Simulation summary

With DFT (PBE), we obtain for As substituting for Te in a sheet of WSeTe (1 in 12) (remark: doubtful) a work function of 4.72 eV. Calculations on P substituting for Te in a sheet of PtTe2 (12.5% P) with PW91 (remark: doubtful) yield a net spin moment of the cell of 0.109 μB and a largest spin moment on one atom of 0.015 μB. With rigid-ion Morse (force field), we obtain for the (001) surface of NiO (Fm-3m) (6.3 Å film) (remark: not the ground state) a surface energy of 1.11 J/m². With r2SCAN meta-GGA, we obtain for rock-salt SnTe (Fm-3m) a calculated gap between filled and empty levels of 0.133 eV. Calculations on Fe_Ga in GaBP2 (No. 115) (1 in 8) with DFT (PBE) yield a net spin moment of the cell of 1 μB and a largest spin moment on one atom of 1.014 μB. With PET-OMAD-S (machine-learned potential), we obtain for Ta6AsP5 (No. 189) an energy of formation of -0.84 eV per atom. With r2SCAN meta-GGA, we obtain for the (010) WRuO4 surface (No. 65) (13.7 Å film) (remark: doubtful: it includes the strain energy of another functional's geometry) a surface energy of 1.22 J/m². With r2SCAN meta-GGA, we obtain for ZrS2 (P21/c) an energy of formation of -1.77 eV per atom. Experimentally, ZrS2 (P-3m1) has a formation enthalpy of -135.3 kcal/mol (298 K). Calculations on Hg3Li (No. 194) with SevenNet-0 (machine-learned potential) yield an energy of formation of -0.19 eV per atom. Measurements on it find a formation enthalpy of -113 kJ/mol. With DFT (PBEsol), we obtain for a neutral Sb vacancy in In4SbP3 (P-43m) (32-atom cell, from the pure elements) a defect formation energy of 2.13 eV. With HSE06 hybrid DFT, we obtain for Dy2TaNbO8 (No. 3) a net moment of 0.83 μB per atom. Calculations on tetragonal SrTiO3 (I4/mcm) with DFT-LDA yield a shear modulus (Hill average) of 104.8 GPa, a Young's modulus (Hill average) of 267.2 GPa, an elastic constant C11 of 346.5 GPa, an elastic constant C12 of 101.6 GPa, an elastic constant C13 of 127.5 GPa and an elastic constant C33 of 378.2 GPa. Experimentally, SrTiO3 (Pm-3m) has a Young's modulus of 285 GPa. Experimentally, SrTiO3 (perovskite, Pm-3m) has a shear modulus of 116.78 GPa (298 K, Hill average of single-crystal elastic constants, ultrasonic pulse). With DFT (PBEsol), we obtain for Ge_Si (8-fold site) in ZrCuSi2 (No. 129) (1 in 16) a density of states within about 0.4 eV of the Fermi level of 0.344 states/eV per atom. With r2SCAN+D3(BJ)-ATM, we obtain for Se_Te^0 (next to 1 Cd and 3 Hg) in CdHg2SeTe2 (No. 156) (24-atom cell, from the pure elements) a defect formation energy of -0.19 eV. Calculations on Sn substituting for Cu in L12 AlCu3 (Pm-3m) (1 in 24) with DFT (PBE) yield a mean distance from the doped site to its 12 nearest neighbours of 2.735 Å and a change in volume per atom of 3.000 %. Calculations on the (11-20) CuPt-ordered Ga2PAs surface (4.0 Å film) with HSE06@PBE yield an electron affinity of 3.40 eV.